CsCl-type RhIn [Pm-3m]
functional: DFT (LDA)
density of states within about 0.2 eV of the Fermi energy: 0.545 states/eV per atom
mean magnitude of the group velocity on the Fermi surface: 3.899 10⁵ m/s

hexagonal Ca<sub>7</sub>La [P-6m2], under biaxial strain of -1% in the (0001) plane
functional: WC
density of states within about 0.2 eV of the Fermi energy: 1.557 states/eV per atom
strain-induced change in total energy: 1.291 meV atom⁻¹
mean biaxial stress (tension positive): -0.586 GPa

Ru3Co2Ni [P4/mmm]
functional: PW91
density of states within about 0.2 eV of the Fermi energy: 1.530 states/eV per atom
spin polarisation in the vicinity of the Fermi level: -31.24 %
largest local spin magnetic moment μ<sub>spin</sub>: 1.415 μB

cubic SrRuO<sub>3</sub> [Pm-3m]
functional: BLYP
density of states within about 0.2 eV of the Fermi energy: 0.436 states/eV per atom
spin polarisation in the vicinity of the Fermi level: -11.20 %
largest local spin magnetic moment μ<sub>spin</sub>: 1.382 μB
experimental value: SrRuO3 (Pnma): ordered moment 1.4 μB (for Ru, neutron powder diffraction)

tetragonal HfWCoSi<sub>2</sub> [I-4m2], +3% biaxial strain in (001), no Poisson relaxation
functional: DFT-PBEsol
density of states within about 0.2 eV of the Fermi energy: 0.990 states/eV per atom
spin polarisation in the vicinity of the Fermi level: -34.89 %
largest local spin magnetic moment μ<sub>spin</sub>: 0.666 μB
mean biaxial stress (tension positive): 10.29 GPa

hexagonal YCo<sub>3</sub>B<sub>2</sub> [P6/mmm], under biaxial strain of +1% in the (0001) plane
functional: revPBE
density of states within about 0.2 eV of the Fermi energy: 0.555 states/eV per atom

tetragonal Ce<sub>2</sub>BiO<sub>2</sub> [I4/mmm]
functional: DFT-PBE
density of states within about 0.2 eV of the Fermi energy: 2.163 states/eV per atom
spin polarisation in the vicinity of the Fermi level: 90.37 %
largest local spin magnetic moment μ<sub>spin</sub>: 0.512 μB

hcp Mg [P63/mmc], -2.4% biaxial strain in the (11-20) plane
functional: DFT-PBE
density of states within about 0.2 eV of the Fermi energy: 0.377 states/eV per atom
mean magnitude of the group velocity on the Fermi surface: 9.997 10⁵ m/s
mean biaxial stress (tension positive): -1.761 GPa